## Fe₃Pt₂Ni(100) [C2/m], 6.4 Å thick film
LDA+SOC results
magnetic moment per atom: 1.62 Bohr magnetons per atom

## monoclinic Ba₂BiSbO₆(010), 12.0 Å thick film
HISS results
calculated E_g^dir: 3.183 eV

## NiAsS [Pca21]
PET-OMat-S (machine-learned potential) results
average volume per atom: 15.4 Å³ per atom
expt.: NiAsS (P213): volume = 15.28 Å³/atom (diffraction)

## Co₈Si(110) [I4/mmm], 20.8 Å thick film
r²SCAN+rVV10 results
near-Fermi-level density of states (DOS, window half-width ≈ 0.2 eV): 0.661 states/eV per atom
spin polarisation of the electronic states near the Fermi level: -53.94 %
maximum spin magnetic moment on a single atom: 1.933 μ_B